Simulation summary

We ran PET-MAD-S 1.6 (machine-learned potential) on Pt₄Pd₂Si₃ [Amm2, no. 38] and found that its cell volume per atom is 14.5 Å^3/atom. When CaCuOS [Pmmm, no. 47] is calculated with GGA-PBE, the cell volume per atom is 16.8 Å^3/atom. We ran PET-OMat-S (machine-learned potential) on CrFeO₃ [R32, no. 155] (+1.5% biaxial strain parallel to (11-20)) and found that its cell volume per atom is 10.6 Å^3/atom. We ran LDA on HfTiN2 [P4/mmm] and found that its cell volume per atom is 10.3 Å^3/atom. When Pd [Fd-3m] is calculated with r²SCAN, the cell volume per atom is 15.8 Å^3/atom. In experiments on Pd (Fm-3m), the volume is 14.75 Å³/atom (diffraction). We ran SevenNet-0 (machine-learned potential) on Co3Fe [C2/m] and found that its cell volume per atom is 11.1 Å^3/atom. We ran r²SCAN on ordered Ge₀.₅Si₀.₅C [P3m1, no. 156] (+1% biaxial strain parallel to (0001)) and found that its cell volume per atom is 11.4 Å^3/atom. When ordered AlAs₀.₅P₀.₅ [P-4m2, no. 115] is calculated with GGA-PBE, the cell volume per atom is 22.2 Å^3/atom. We ran GGA-PBEsol on ScVZn2 [P4/mmm] (spins alternating (110) planes) and found that its cell volume per atom is 15.6 Å^3/atom. We ran r2SCAN+D4 on cubic HgF₂ and found that its cell volume per atom is 14.1 Å^3/atom. Measurements on HgF2 (Fm-3m) find a volume of 14.17 Å³/atom (diffraction). When hexagonal FeGe [P6/mmm, no. 191] is calculated with GGA-PBE, the cell volume per atom is 14.4 Å^3/atom. When FeGe (P213) is measured, the volume is 12.89 Å³/atom (diffraction). We ran GGA-PBEsol on PbVN₂ [R-3m, no. 166] (4 GPa) and found that its cell volume per atom is 12.2 Å^3/atom. When tetragonal perovskite BaTiO₃ is calculated with GGA-PBEsol, the cell volume per atom is 12.7 Å^3/atom. Measurements on it find a volume of 12.81 Å³/atom (298 K, diffraction). We ran PET-OMAD-S (machine-learned potential) on Al2PSb [R3m] and found that its cell volume per atom is 24.5 Å^3/atom. When WC-type NbN [P-6m2] (-4.5% biaxial strain in the (0001) plane) is calculated with r²SCAN, the cell volume per atom is 10.1 Å^3/atom. In experiments on unstrained NbN (P-6m2), the volume is 10.44 Å³/atom (diffraction). We ran GGA-PBE on delafossite CuTaN₂ [R-3m, no. 166] and found that its cell volume per atom is 12.6 Å^3/atom. As measured, CuTaN2 (R-3m) has a volume of 12.38 Å³/atom (293 K, diffraction). We ran GGA-PBE on Ti13Ta9Ni8 [R3m] and found that its cell volume per atom is 16.0 Å^3/atom. We ran BLYP on Li₃N [P6/mmm, no. 191] and found that its cell volume per atom is 11.2 Å^3/atom. In the lab, Li3N (P6/mmm) shows a volume of 11.36 Å³/atom (diffraction). We ran GGA-PBEsol on YRh₃C [Pm-3m, no. 221] (uniaxial strain ε = -1.5% along [111]) and found that its cell volume per atom is 13.9 Å^3/atom. We ran PBE+D3(BJ) on Bi₂S₃ [Pnma, no. 62] and found that its cell volume per atom is 24.2 Å^3/atom. As measured, it has a volume of 25.11 Å³/atom (diffraction). We ran MACE-MPA-0 (machine-learned potential) on Ba₂FeTaO₆ [P4/mmm, no. 123] (uniaxial strain ε = -2.4% along [100]) (remark: not the ground state) and found that its cell volume per atom is 13.8 Å^3/atom. We ran rigid-ion Morse (force field) on Mg3ZnO4 [Pm-3m] and found that its cell volume per atom is 9.4 Å^3/atom. When ZnSnSb2 [I-42d] is calculated with PET-MAD-S 1.6 (machine-learned potential), the cell volume per atom is 31.4 Å^3/atom. When ScZnAlO₄ [R3m, no. 160] (-1% biaxial strain parallel to (0001)) is calculated with rigid-ion Morse (force field), the cell volume per atom is 10.6 Å^3/atom. We ran LDA on Li₂NaAs [Fm-3m, no. 225] and found that its cell volume per atom is 15.4 Å^3/atom. When VWN₂ [Pmm2, no. 25] is calculated with SevenNet-l3i5 (machine-learned potential), the cell volume per atom is 9.7 Å^3/atom. When ZnSiN₂ [P3m1, no. 156] (uniaxial strain ε = -1% along [0001]) is calculated with WC, the cell volume per atom is 10.4 Å^3/atom. We ran MEAM (force field) on CoPd [P3m1] and found that its cell volume per atom is 13.1 Å^3/atom. When InWO₃ [Pm-3m, no. 221] (optimized from Pm-3m input geometry) is calculated with GGA-PBE, the cell volume per atom is 12.9 Å^3/atom. When Ho₂Cr₂O₇ [I4₁/a, no. 88] is calculated with PBE+U, the cell volume per atom is 11.4 Å^3/atom. When MgCu₆O₇ [C2/m, no. 12] is calculated with GGA-PBEsol, the cell volume per atom is 9.2 Å^3/atom. When Na₂PbNP [P4/mmm, no. 123] is calculated with PET-OMat-S (machine-learned potential), the cell volume per atom is 20.0 Å^3/atom.